PBEsol run on LiMnAu4Zn2 [P4/mmm] (remark: not the ground state) finished: atomic volume = 15.1 A^3/atom
PBEsol run on ZrTi4Ir [C2/m], +0.75% biaxial strain parallel to (001) finished: atomic volume = 16.8 A^3/atom
r2SCAN run on CoCd2 [Fddd] finished: atomic volume = 17.9 A^3/atom
PET-OMAD-S (machine-learned potential) run on σ-Ta2Al [P4_2/mnm], +1.2% biaxial strain parallel to (110) finished: atomic volume = 17.0 A^3/atom
PBEsol run on HfAg [P4/nmm] finished: atomic volume = 18.7 A^3/atom
r2SCAN run on TiVNi8 [Pmmm] finished: atomic volume = 11.1 A^3/atom
r2SCAN run on cubic LaTiO3 [Pm-3m], pressurized to 8 GPa finished: atomic volume = 11.7 A^3/atom; vs expt.: LaTiO3 (Pm-3m) at ambient pressure: volume 12.05 Å³/atom (diffraction)
SG4 run on VMoNi8 [Pmmm] finished: atomic volume = 11.1 A^3/atom
r2SCAN run on Cu4SnGeTe6 [Cm], uniaxial [010] strain of +1% finished: atomic volume = 27.9 A^3/atom
MACE-MPA-0 (machine-learned potential) run on Zr2N2Te [P-3m1], -0.75% uniaxial strain along [11-20] finished: atomic volume = 16.9 A^3/atom
rev-vdW-DF2 run on Bi2SbTe3 [P-3m1], uniaxial [0001] strain of -3% finished: atomic volume = 33.6 A^3/atom
MACE-MPA-0 (machine-learned potential) run on Rh7Ni2 [P-31m] finished: atomic volume = 13.6 A^3/atom
PBEsol run on As2SO5 [Cm], at 5 GPa (remark: doubtful: it relaxed to a cell whose proportions differ from the given one's by over 8%) finished: atomic volume = 12.4 A^3/atom
PBEsol run on AuSn [Pm-3m] finished: atomic volume = 21.2 A^3/atom; vs expt.: AuSn (P63/mmc): volume 22.35 Å³/atom (diffraction)
r2SCAN+rVV10 run on C10H14O4Pt [P-1], +0.5% biaxial strain parallel to (001) finished: atomic volume = 9.1 A^3/atom; vs expt.: unstrained C10H14O4Pt (P-1): volume 9.54 Å³/atom (200 K, diffraction)
r2SCAN run on Zr5S4 [I4/m], pressurized to 20 GPa finished: atomic volume = 17.4 A^3/atom
MACE-MPA-0 (machine-learned potential) run on La3NiN3 [P4/mmm] finished: atomic volume = 17.5 A^3/atom
r2SCAN run on Fe14AlSn [Cmmm], +1% biaxial strain in the (010) plane finished: atomic volume = 12.6 A^3/atom
r2SCAN run on Nb2Fe3Mo [R-3m] finished: atomic volume = 13.6 A^3/atom
HSE06 run on MnPtNi4 [Cmmm] finished: atomic volume = 12.6 A^3/atom
PBEsol run on Sr4Ti3O10 [I4/mmm] finished: atomic volume = 12.5 A^3/atom
PBEsol run on LiRuO3 [R-3] finished: atomic volume = 10.5 A^3/atom
AM05 run on Nb2Mn [I4/mmm] finished: atomic volume = 15.1 A^3/atom
rev-vdW-DF2 run on H2Ca2O3 [P-3m1] finished: atomic volume = 12.0 A^3/atom